Calculated properties

Within rev-vdW-DF2, Ti2MoCo (space group P4/mmm, tetragonal) is found to have a mean atomic volume of 14.2 Å^3/atom. Sc5ZrAg4 (space group P4/mmm, tetragonal) was studied in DFT (PBEsol), where its mean atomic volume equals 20.0 Å^3/atom. Within DFT (r2SCAN), Li3NbO4 (space group Pmn21, orthorhombic) is found to have a mean atomic volume of 11.1 Å^3/atom. Experiment gives Li3NbO4 (C2/m) a volume of 9.48 Å³/atom (300 K, diffraction). Within DFT (r2SCAN), Cd2ZrO4 (space group P4322, tetragonal) is found to have a mean atomic volume of 14.4 Å^3/atom. Within PET-OMat-S (machine-learned potential), SrCaAg (space group C2/m, monoclinic) is found to have a mean atomic volume of 35.6 Å^3/atom. Within SevenNet-l3i5 (machine-learned potential), Mg2Zr2PdPt3 (space group Imm2, orthorhombic) is found to have a mean atomic volume of 18.4 Å^3/atom. Within r2SCAN+D3(BJ), In3Te4 (space group C2/m, monoclinic) is found to have a mean atomic volume of 31.1 Å^3/atom. Within DFT (r2SCAN), HfTiNi8 (space group P4/m, tetragonal) is found to have a mean atomic volume of 11.8 Å^3/atom.